First-principles data

Within GW (G₀W₀@PBEsol), tetragonal Be2Cd3SSe4 (I-4m2, No. 119) (under biaxial strain of -3% in the (001) plane) is found to have a calculated lowest direct band-gap energy E_dir of 1.655 eV. α-N (Pa-3) (-3.6% uniaxial strain along [110], other dimensions held) was studied in DD-RSH-CAM, where its calculated band-gap energy equals 14.7 eV. Measurements on N2 (Pa-3) find an optical gap of 8.5 eV (film, 6 K, VUV absorption). Within r2SCAN meta-GGA, tetragonal FeMgPd6 (P4/mmm, No. 123) is found to have a magnetic moment per atom of 0.6 μ_B/atom. Within SevenNet-0 (machine-learned potential), trigonal Fe3Mn8Nb (P3m1, No. 156) is found to have an elastic constant C44 of 27.67 GPa, a ν_VRH of 0.350, a longitudinal acoustic velocity (polycrystalline average) of 4.419 km/s, a vt (polycrystal) of 2.124 km/s and an elastic-constant Debye temperature TD of 313.0 K. orthorhombic C2N5Nb6Ti (Imm2, No. 44) was studied in SevenNet-0 (machine-learned potential), where its enthalpy of formation equals -0.9 eV/atom. orthorhombic AgLiSc2Te4 (Ima2, No. 46) was studied in r2SCAN-L, where its calculated lowest direct band-gap energy E_dir equals 0.641 eV. 1T-HfS2 (P-3m1) (-2% uniaxial strain along [0001]) was studied in HSE06+D3, where its calculated band-gap energy equals 1.9 eV. Experimentally, unstrained HfS2 (P-3m1) has a band gap of 1.96 eV. monoclinic GaSe4Sr2 (P21/c, No. 14) was studied in PET-OMat-S (machine-learned potential), where its enthalpy of formation equals -1.4 eV/atom. Within DFT-LDA, monoclinic O4TiV (C2/m, No. 12) is found to have a maximum atom-resolved spin moment of 0.863 μB. monoclinic CdPbSe2 (C2/m, No. 12) was studied in PET-MAD-S 1.6 (machine-learned potential), where its Hill-averaged shear modulus GH equals 25.16 GPa, its E_VRH equals 65.41 GPa, its ν_VRH equals 0.300, its longitudinal acoustic velocity (polycrystalline average) equals 3.405 km/s, its vt (polycrystal) equals 1.821 km/s and its elastic-constant Debye temperature TD equals 204.1 K. Cr3Si-type Nb3Pt was studied in r2SCAN meta-GGA, where its density equals 11.38 g cm⁻³, its ⟨dNN⟩ equals 2.662 angstrom, its a-axis lattice constant equals 5.171 angstrom and its mean distance between the niobium site and the 14 closest atoms equals 3.005 angstrom. Measurements on it find a density of 11.5 g/cm³ and a = 5.153 Å. Ta4Al (Fmmm) was studied in r2SCAN meta-GGA, where its volume equals 18 Å³ per atom. Within DFT (PBEsol), La3Ga (P4/mmm) is found to have an electronic density of states near the Fermi level (within about 0.2 eV) of 1.276 states/eV per atom, a ⟨vF⟩ of 3.384 10⁵ m/s, a Hill-averaged shear modulus GH of 16.70 GPa, an E_VRH of 43.14 GPa, an elastic constant C11 of 57.66 GPa and an elastic constant C12 of 18.96 GPa. monoclinic S4Sn3TaTe4 (Pm, No. 6) (in the TaMo3S4Te4 lattice) was studied in r2SCAN+D3(BJ), where its ⟨dNN⟩ equals 2.548 angstrom and its mean distance between the tin site and the 6 closest atoms equals 2.901 angstrom. YPt2NiGa4 (R-3m) was studied in DFT-LDA, where its electronic density of states near the Fermi level (within about 0.2 eV) equals 0.429 states/eV per atom. Within DFT (PBE), hexagonal Mn2SiSn3Zr3 (P63/mcm, No. 193) is found to have a magnetic moment per atom of 0.7 μ_B/atom. Within OFR2, trigonal S6Se4Sn3Ta2 (P3m1, No. 156) (1 GPa) is found to have an electronic density of states near the Fermi level (within about 0.4 eV) of 0.271 states/eV per atom. Within PET-OMAD-S+D3(BJ) (machine-learned potential), monoclinic Bi4SSe7 (Cm, No. 8) (-0.8% uniaxial strain parallel to [010]) is found to have a volume of 24 Å³ per atom. Within SOGGA, Pb4Zn2S3Te3 (P3m1) (at 3 GPa) is found to have a calculated band-gap energy of 0.3 eV. monoclinic CuI4In (C2/m, No. 12) (8 GPa) was studied in DFT (PBEsol), where its calculated band-gap energy equals 0.0 eV. PbTa7O9 (P4/mmm) was studied in HSE06 hybrid DFT, where its electronic density of states near the Fermi level (within about 0.4 eV) equals 0.146 states/eV per atom, its Hill-averaged shear modulus GH equals 131.8 GPa, its E_VRH equals 334.1 GPa, its elastic constant C11 equals 550.4 GPa, its elastic constant C12 equals 115.7 GPa and its elastic constant C13 equals 116.2 GPa. Within r2SCAN meta-GGA, rhombohedral Cd4O5Zn (R3m, No. 160) (2 GPa) is found to have a ΔV/V of -1.749 %. Within evGW@r2SCAN, monoclinic CCuNO (P21/m, No. 11) ((001) in-plane biaxial strain of +1.5%, no out-of-plane cell relaxation) is found to have a calculated lowest direct band-gap energy E_dir of 5.770 eV. Within r2SCAN+D3(BJ), tetragonal F2O (I41/amd, No. 141) (0.5 GPa) (remark: doubtful) is found to have an a-axis lattice constant of 6.921 angstrom, a unit-cell parameter c of 7.256 angstrom, a density of 2.064 g cm⁻³, a ⟨dNN⟩ of 1.417 angstrom and an average distance from the F site to the atoms in its nearest-neighbour shell of 1.417 angstrom. monoclinic Sb3ScSe4Te2 (Cm, No. 8) (-1% uniaxial strain parallel to [010]) was studied in GW (G₀W₀@r2SCAN), where its calculated lowest direct band-gap energy E_dir equals 1.226 eV. Sr2Zn4Ga3Sn (P-4m2) was studied in DFT (PBEsol), where its electronic density of states near the Fermi level (within about 0.2 eV) equals 0.348 states/eV per atom. Within DFT (PBEsol), cubic LuN2 (Fm-3m, No. 225) is found to have a volume of 12 Å³ per atom. hexagonal F3Gd (P63/mmc, No. 194) was studied in PBE0-1/3, where its calculated band-gap energy equals 11.6 eV. As measured, F3Gd (Pnma) has a band gap of 11.0 eV (film). orthorhombic HfRh (Pmma, No. 51) was studied in HSE06 hybrid DFT, where its calculated band-gap energy equals 0.0 eV. Experiment gives HfRh (phase not stated) a band gap of 0 eV (a metal, no gap). Within rev-vdW-DF2, PICl6 (P-421m) (at 8 GPa) is found to have a strong-absorption onset (α = 10 μm⁻¹) of 2.827 eV, an optical reflectance for 589 nm light of 19.98 %, a refractive index at a wavelength of 589 nm of 2.617, an extinction coefficient at 589 nm of 0.000, a refractive index at a wavelength of 193 nm of 2.071 and an extinction coefficient at 193 nm of 0.768. HfSeS4 (P2/m) was studied in r2SCAN meta-GGA (remark: doubtful: it includes the strain energy of another functional's geometry), where its enthalpy of formation equals -0.7 eV/atom. Within r2SCAN meta-GGA, rhombohedral In5N4P (R3m, No. 160) is found to have a volume of 17 Å³ per atom.